{"formula": "Y2PtZn", "sg": "P4/mmm", "xc": "PBEsol", "atomic volume [A^3/atom]": 21.2}
{"formula": "MoSSe", "sg": "P-6m2", "case": "at 3 GPa", "xc": "LDA", "atomic volume [A^3/atom]": 17.3}
{"formula": "InSc3O6", "sg": "Pm", "case": "at 2 GPa", "xc": "rev-vdW-DF2", "atomic volume [A^3/atom]": 12.5}
{"formula": "chalcopyrite copper gallium diselenide", "case": "-0.5% uniaxial strain along [001]", "xc": "PET-OMAD-S+D3(BJ) (machine-learned potential)", "atomic volume [A^3/atom]": 20.8, "expt.": "unstrained CuGaSe2 (I-42d): volume = 21.76 Å³/atom (293 K, diffraction)"}
{"formula": "tetragonal yttrium phosphate", "xc": "optB88-vdW", "atomic volume [A^3/atom]": 12.0, "expt.": "volume = 11.90 Å³/atom (diffraction)"}
{"formula": "InAlPBi", "sg": "R3m", "xc": "MACE-MPA-0 (machine-learned potential)", "atomic volume [A^3/atom]": 29.5}
{"formula": "Sr2NiMoO6", "sg": "Fm-3m", "case": "at 4.5 GPa", "xc": "PET-OMat-S (machine-learned potential)", "atomic volume [A^3/atom]": 12.2, "expt.": "Sr2NiMoO6 (I4/m) at ambient pressure: volume = 12.16 Å³/atom (diffraction)"}
{"formula": "In2B5AlN8", "sg": "P3m1", "case": "-2% biaxial strain in the (0001) plane", "xc": "PBE", "atomic volume [A^3/atom]": 8.4}
{"formula": "ScFeAl2O6", "sg": "P-3m1", "xc": "PBEsol", "remark": "not the ground state", "atomic volume [A^3/atom]": 10.1}
{"formula": "HfNb7C2N6", "sg": "Pmm2", "case": "-2.4% biaxial strain in the (100) plane", "xc": "PBE", "atomic volume [A^3/atom]": 10.6}
{"formula": "La3ScO6", "sg": "Amm2", "xc": "PBE", "atomic volume [A^3/atom]": 15.9}
{"formula": "Ga4Se3S", "sg": "P3m1", "xc": "PET-OMat-S+D3(BJ) (machine-learned potential)", "atomic volume [A^3/atom]": 23.8}
{"formula": "HfVS4", "sg": "P-4m2", "xc": "PBEsol", "atomic volume [A^3/atom]": 17.9}
{"formula": "W2Re", "sg": "Fmmm", "case": "+2% biaxial strain in the (001) plane", "xc": "PBEsol", "atomic volume [A^3/atom]": 15.7}
{"formula": "W6Cr6B", "sg": "Fd-3m", "xc": "PBE", "atomic volume [A^3/atom]": 13.4}
{"formula": "BaCaNb2O6", "sg": "P4/mmm", "case": "+0.75% uniaxial strain along [100]", "xc": "r2SCAN", "atomic volume [A^3/atom]": 13.3}